First-principles data

crystal & symmetry & lab value & functional & remark & volume per atom [Å³/atom] \\
\hline
HfPtSe3Te & Cm & - & r2SCAN+D3(BJ) & - & 25.0 \\
GaAlNP & P3m1 & - & PET-OMat-S (machine-learned potential) & - & 15.9 \\
Mn3CoFe6Ni6 & I4mm & - & DFT (PBEsol) & - & 10.9 \\
Pd2CoCuO4 & P2/m & - & r2SCAN meta-GGA & - & 10.7 \\
Si2CSn & Ama2 & - & r2SCAN meta-GGA & - & 17.2 \\
La4PSe2S & I4/mmm & - & DFT (PBEsol) & - & 26.4 \\
Fe2Sn3Pb & Fmm2 & - & DFT (PBEsol) & - & 18.8 \\
ordered Hf2.5Ti0.5MoC2N2 & C2 & - & PET-OMAD-S (machine-learned potential) & - & 11.1 \\
WSi3C4 & Cm & - & PET-OMAD-S (machine-learned potential) & - & 11.0 \\
Mg4Ni3Cu & C2/m & - & MACE-MPA-0 (machine-learned potential) & - & 14.6 \\
RbCdBiBr2Cl4 & C2 & - & PET-OMAD-S (machine-learned potential) & - & 34.3 \\
Sc3ZrO & Cm & - & r2SCAN meta-GGA & - & 19.2 \\
ordered In0.6Al0.4P0.8Sb0.2 & R3m & - & DFT (PBEsol) & - & 25.1 \\
Sc4Li3AgSe8 & I-4 & - & HSE06 hybrid DFT & - & 21.2 \\
ZrNbSb & I4/mmm & - & DFT (PBEsol) & - & 20.6 \\
In2Al3GaN6 & Pm & - & DFT (PBEsol) & - & 12.1 \\
NaCN & Pnma & - & PET-OMat-S+D3(BJ) (machine-learned potential) & doubtful: it relaxed to a cell whose proportions differ from the given one's by over 8% & 22.9 \\
K2TlBr3 & Immm & - & DFT (PBEsol) & - & 35.2 \\
antimonselite (Sb2Se3) & - & volume = 27.09 Å³/atom (diffraction) & PET-OMat-S+D3(BJ) (machine-learned potential) & - & 26.4 \\
NbBC & P-6m2 & - & DFT (PBEsol) & - & 9.1 \\
Ti2CoIrAs2 & P-4m2 & - & HSE06 hybrid DFT & - & 15.5 \\
TaRu3 & P63/mmc & - & HSE06 hybrid DFT & - & 14.3 \\
ordered ZnSe0.25Te0.75 & Cm & - & DFT-LDA & - & 25.6 \\
La8CuSn2 & P-1 & - & r2SCAN meta-GGA & - & 32.3 \\
SrPtAs & I41md & - & PET-MAD-S 1.6 (machine-learned potential) & - & 23.4 \\
alpha″-Fe8N & - & - & r2SCAN meta-GGA & - & 11.2 \\
BaTiV2O8 & P-3m1 & - & HSE06 hybrid DFT & - & 15.5 \\
MoW8Ir3Pt3Al9 & P1 & - & HSE06 hybrid DFT & doubtful: the cell isn't fully relaxed & 15.1 \\
In6P5As & C2 & - & SevenNet-l3i5 (machine-learned potential) & - & 26.9 \\
La3YZn3Ga & R3m & - & r2SCAN meta-GGA & - & 25.6 \\
LaLuO2Bi2S4 & Imma & - & r2SCAN+D3(BJ) & - & 21.8 \\
Sr2CaAu2 & P4/mbm & - & MACE-MPA-0 (machine-learned potential) & - & 31.4 \\